Simulation summary

1. ScGaO3 [P6_3/mmc, no. 194]: LDA calculated band gap Eg 2.82 eV
2. 4H-PbI2: HSE06 calculated band gap Eg 2.84 eV; vs experiment: PbI2 (P63mc): band gap = 2.44 eV (nanostructure, 27 nm, band-edge photoluminescence peak wavelength)
3. CdZnTe2 [Pmn2_1, no. 31]: PBEsol calculated band gap Eg 0.74 eV
4. MgCdW2O6 [Pmn2_1, no. 31]: SCAN calculated band gap Eg 0.00 eV
5. TaMo2ReS8 [Pmm2, no. 25]: HSE06 calculated band gap Eg 1.22 eV
6. BiSbS3 [Cc, no. 9]: HSE06@PBE calculated band gap Eg 2.02 eV
7. Al5Sb3As2 [I-4m2]: HSE06 calculated band gap Eg 1.50 eV
8. Mg5Zn2O7 [C2/m, no. 12]: HSE06@PBE calculated band gap Eg 4.89 eV
9. rock-salt YS [Fm-3m, no. 225], under 2 GPa: PBEsol calculated band gap Eg 0.00 eV; vs experiment: YS (Fm-3m) at ambient pressure: band gap = 0 eV (a metal, no gap)
10. HfMo2TiO8 [P2/m, no. 10], +1.5% strain applied along the [001] axis: PBEsol calculated band gap Eg 0.00 eV
11. Ba2SrTi3O9 [Pm, no. 6], (001) plane strained biaxially by +2.4%: WC calculated band gap Eg 1.75 eV
12. ZnSiO3 [Ibam, no. 72], (001) plane strained biaxially by -0.75%: vdW-DF-C09 calculated band gap Eg 3.42 eV
13. Ge3Si3C2 [Pmm2, no. 25], (001) plane strained biaxially by +1.2%: PBEsol calculated band gap Eg 0.00 eV
14. zinc-blende CdTe [F-43m]: LDA calculated band gap Eg 0.68 eV; vs experiment: band gap = 1.44 eV (298 K)
15. Hg2Sb2O5 [P-3m1]: rev-vdW-DF2 calculated band gap Eg 0.00 eV
16. Zr2TiPtSi4 [Pm, no. 6], (001) plane strained biaxially by -1%: LAK calculated band gap Eg 0.00 eV